First-principles data

Q: What does r2SCAN meta-GGA give for Ba2HOI (space group Cmme)?
A: The electronic permittivity by r2SCAN is 3.75.

Task: estimate the r2SCAN meta-GGA result for Mg2PbP2 (space group P-3m1).
Answer: electronic permittivity by r2SCAN 12.91

Task: estimate the r2SCAN meta-GGA result for lanthanum tantalum oxynitride (LaTaON2) (space group Cc).
Answer: electronic permittivity by r2SCAN 8.83

Task: estimate the r2SCAN meta-GGA result for Cs2LaYS4 (space group R-3m).
Answer: electronic permittivity by r2SCAN 4.49

Q: What does r2SCAN meta-GGA give for rubidium hexafluorotantalate (RbTaF6) (space group R-3)?
A: The electronic permittivity by r2SCAN is 2.12.

Task: estimate the r2SCAN meta-GGA result for LuTeI (space group P3m1).
Answer: electronic permittivity by r2SCAN 5.86

Q: What does r2SCAN meta-GGA give for Tl2ZnF4 (space group I4/mmm)?
A: The electronic permittivity by r2SCAN is 3.40.

Task: estimate the r2SCAN meta-GGA result for LiYZnN2 (space group P3m1).
Answer: electronic permittivity by r2SCAN 6.85

Q: What does r2SCAN meta-GGA give for RbAgO (space group I4/mmm)?
A: The electronic permittivity by r2SCAN is 3.62.

Task: estimate the r2SCAN meta-GGA result for Ga(NH2)F2 (space group Imm2).
Answer: electronic permittivity by r2SCAN 2.36

Task: estimate the r2SCAN meta-GGA result for Cs2SiAsP (space group C2/m).
Answer: electronic permittivity by r2SCAN 5.44

Task: estimate the r2SCAN meta-GGA result for wurtzite-derived Zn2PN3.
Answer: electronic permittivity by r2SCAN 5.03

In experiments on SiO2 (P41212), the electronic permittivity is 2.211 (in the basal plane).
Q: What does r2SCAN meta-GGA give for alpha-cristobalite silica?
A: The electronic permittivity by r2SCAN is 2.20.

Q: What does r2SCAN meta-GGA give for defect chalcopyrite mercury thiogallate?
A: The electronic permittivity by r2SCAN is 6.13.

Q: What does r2SCAN meta-GGA give for Ba2Pb2Al2O7 (space group P-3m1)?
A: The electronic permittivity by r2SCAN is 4.00.

Task: estimate the r2SCAN meta-GGA result for LiAgI2 (space group Pmc21).
Answer: electronic permittivity by r2SCAN 3.79